First-principles data

Task: estimate the GFN1-xTB (tight binding) result for NbMo3Se8 (Pmm2) (-2.25% (001) biaxial strain) (remark: doubtful: it relaxed to a cell whose proportions differ from the given one's by over 8%).
Answer: N(E) within ~0.4 eV of E_F 0.318 states/eV per atom, strain energy per atom 7.556 meV atom⁻¹ and mean in-plane normal stress in the tension-positive convention -3.062 GPa

Task: estimate the GW (G0W0 from PBE) result for cubic CsPbBr3 (Pm-3m) (+3% biaxial strain in the (111) plane).
Answer: calculated smallest direct gap 2.365 eV

Task: estimate the PBEsol result for SrPbSiGeO6 (Pmmm) (-1.5% (001) biaxial strain).
Answer: maximum first-shell bond length around oxygen 1.922 Å and (001) out-of-plane strain 0.745 %

Task: estimate the rev-vdW-DF2 result for GeMoCSn (R3m).
Answer: calculated band gap 0.00 eV

Q: What does PBE give for HfZrO4 (Cmmm) (+2.25% shear strain between [100] and [010])?
A: The strain energy per atom is 0.826 meV atom⁻¹ and the shearing stress is 0.889 GPa.

Task: estimate the PET-OMat-S (machine-learned potential) result for MgCd3Cu2O6 (P3m1) (+0.8% (0001) biaxial strain).
Answer: atomic volume 14.1 Å^3/atom

Q: What does MACE-MPA-0 (machine-learned potential) give for Ba2SrNb3O9 (P-3m1)?
A: The lowest optical phonon frequency at Γ (imaginary shown as negative) is 45.68 cm-1.

Q: What does PET-MAD-S 1.6+D3(BJ) (machine-learned potential) give for Bi2TeSe (P3m1) (uniaxial strain ∥ [1-100]: -1.5%)?
A: The atomic volume is 32.1 Å^3/atom.

Task: estimate the HSE06 result for SrTiO3 (R3m) (at the lattice parameters of BaTiO3).
Answer: calculated band gap 3.87 eV
Experimentally, unstrained SrTiO3 (Pm-3m) has a band gap of 3.2 eV (powder, photoelectrochemical photocurrent spectrum).

Q: What does rSCAN give for Zn3PbSSe2Te (Pm)?
A: The calculated band gap is 1.50 eV.

Q: What does MACE-MPA-0 (machine-learned potential) give for ilmenite-type MgGeO3 (R-3)?
A: The total energy with respect to the C2/c structure is 21.48 meV atom⁻¹.

Q: What does PBE give for Sn2STe (Pm)?
A: The mass density is 5.440 g/cm³, the average nearest-neighbour interatomic distance is 2.738 Å, the unit cell dimension a is 4.620 Å, the cell parameter along the b axis is 4.304 Å, the lattice constant c is 6.462 Å and the conventional-cell β is 109.4 degrees.